N2OSi2 (space group Cmc21) | revTPSS (remark: doubtful: it includes the strain energy of another functional's geometry) | formation energy -1.7 eV/atom; vs experiment: formation enthalpy = -888 kJ/mol (powder, 298.15 K, Knudsen-cell mass spectrometry)
antifluorite Na2S (space group Fm-3m) | GW (G0W0@PBE) | calculated band gap 4.3 eV